First-principles data

Task: estimate the GFN1-xTB (tight binding) result for ordered Hf$_{0.25}$Ti$_{0.75}$O$_2$ (space group C222) (uniaxial strain ∥ [010]: +2.4%).
Answer: atomic volume 10.9 Å3/atom

Q: What does MACE-MPA-0 (machine-learned potential) give for delafossite CuYO$_2$ (space group R$\bar{3}$m)?
A: The atomic volume is 15.9 Å3/atom.

Task: estimate the DFT (PBEsol) result for Bi$_2$SnCa (space group P4/mmm).
Answer: atomic volume 28.5 Å3/atom

Task: estimate the DFT (PBEsol) result for AgCsP$_2$S$_6$ (space group Imm2).
Answer: atomic volume 28.6 Å3/atom

Q: What does GFN1-xTB (tight binding) give for AlGa$_5$As$_6$ (space group R3) (under biaxial strain of +2.4% in the (0001) plane)?
A: The atomic volume is 24.5 Å3/atom.

Task: estimate the PET-OMat-S (machine-learned potential) result for Fe2CoPd (space group Pmmm).
Answer: atomic volume 12.8 Å3/atom

Experiment gives CoLa2O4 (Cmce) a volume of 13.50 Å³/atom (diffraction).
Q: What does PET-OMat-S (machine-learned potential) give for tetragonal CoLa$_2$O$_4$ (space group I4/mmm)?
A: The atomic volume is 13.7 Å3/atom.

Q: What does PET-OMat-S (machine-learned potential) give for Zr2NbMoC4 (space group R3m)?
A: The atomic volume is 11.9 Å3/atom.